Formula & Space group & System & measured & Method & Mean atomic volume [Å³/atom] \\
\hline
Pd$_{3}$Pt$_{2}$Si$_{4}$ & P3m1, #156 & under 2.5 GPa & - & GGA-PBEsol & 16 \\
Cu2AlGaO4 & P-6m2 & - & - & GGA-PBEsol & 10 \\
Hg3Zn3Se5Te & P3m1 & - & - & r2SCAN meta-GGA & 27 \\
α-CTa$_{2}$ & - & - & volume 13.77 Å³/atom (293 K, diffraction) & r2SCAN meta-GGA & 14 \\
MoSe$_{6}$Ti$_{3}$ & R$\bar{3}$, #148 & - & - & r2SCAN meta-GGA & 21 \\
NiPtRu$_{4}$ & Cm, #8 & ordered Cm structure with 38% unlike-atom pairs & - & r2SCAN meta-GGA & 13 \\
Re$_{3}$V$_{4}$ & R$\bar{3}$m, #166 & - & - & r2SCAN meta-GGA & 14 \\
S & P$\bar{1}$, #2 & under 1 GPa & S (Fddd) at ambient pressure: volume 25.76 Å³/atom (298 K, diffraction) & rev-vdW-DF2 & 24 \\
AuBr$_{4}$Cl$_{2}$Cs$_{2}$Cu & I4/mmm, #139 & - & - & r2SCAN meta-GGA & 32 \\
Hf2MoGe2 & P4/mbm & - & - & r2SCAN+SOC & 17 \\
Cl$_{2}$Ti & Fmm2, #42 & (010)-plane biaxial strain: -0.5% & - & rVV10 & 20 \\
Pb$_{3}$SeTe$_{2}$ & I4/mmm, #139 & - & - & WC & 32 \\
AgPtCu2 & P2/c & -1% biaxial strain in the (001) plane & - & PET-MAD-S 1.6 (machine-learned potential) & 14 \\
AlAuSc & P$\bar{6}$2m, #189 & - & - & r2SCAN meta-GGA & 18 \\
Hg$_{5}$STe$_{4}$ & Imm2, #44 & - & - & GGA-PBEsol & 33 \\
Co$_{7}$Mo$_{6}$ mu phase & - & under 3 GPa & Co7Mo6 (R-3m) at ambient pressure: volume 12.90 Å³/atom (diffraction) & EAM (force field) & 13 \\
InS & Pnnm, #58 & -3% axial strain in the [100] direction & unstrained InS (Pnnm): volume 23.29 Å³/atom (diffraction) & HSE06 hybrid DFT & 25 \\
Al$_{2}$Ga$_{2}$PSb$_{3}$ & P1, #1 & ordered P1 structure with 42% unlike-atom pairs & - & r2SCAN meta-GGA & 27 \\
LaNa$_{2}$SSbTe$_{3}$ & Pm, #6 & - & - & r2SCAN meta-GGA & 32 \\
Cu$_{2}$HfPdSc$_{2}$Zn$_{3}$ & Amm2, #38 & (001)-plane biaxial strain: +1.5% & - & r2SCAN meta-GGA & 17 \\
In$_{4}$SnTe$_{7}$ & P$\bar{3}$m1, #164 & - & - & r2SCAN+rVV10 & 32 \\
Ge$_{2}$Ir$_{2}$Ru$_{5}$Si$_{2}$ & P3m1, #156 & - & - & GGA-PBEsol & 14 \\
AuNi$_{5}$ & C2/m, #12 & under 16 GPa & - & GGA-PBEsol & 11 \\
Cu$_{2}$Ti & Cmcm, #63 & -0.75% axial strain in the [001] direction & - & HSE06 hybrid DFT & 13 \\